DFT results

## hexagonal YNiP (#194), Fe replacing Ni, sublattice concentration 1/12
PBEsol results
density of states within about 0.4 eV of the Fermi level: 0.547 states/eV per atom
spin polarisation near the Fermi level: -8.42 %
net spin moment of the cell: 0.811 μB
largest spin moment on one atom: 1.009 μB

## orthorhombic GaAl₂B₂N₅ (#44), (0 1 0) surface, 7.1 Å thick film
HSE06 results
calculated band gap: 2.79 eV

## rhombohedral ordered PbSe₀.₅Te₀.₅ (#160), Sb replacing Se, sublattice concentration 1/7
MGGAC results
calculated widest gap near the Fermi level: 0.842 eV
calculated gap between filled and empty levels: 0.000 eV
lab value: undoped PbSe0.5Te0.5 (alloy, Fm-3m): band gap = 0.3 eV (300 K, optical gap)

## triclinic Ag₆BiSbS₄Se₄ (#1)
r2SCAN results
formation energy: -0.13 eV/atom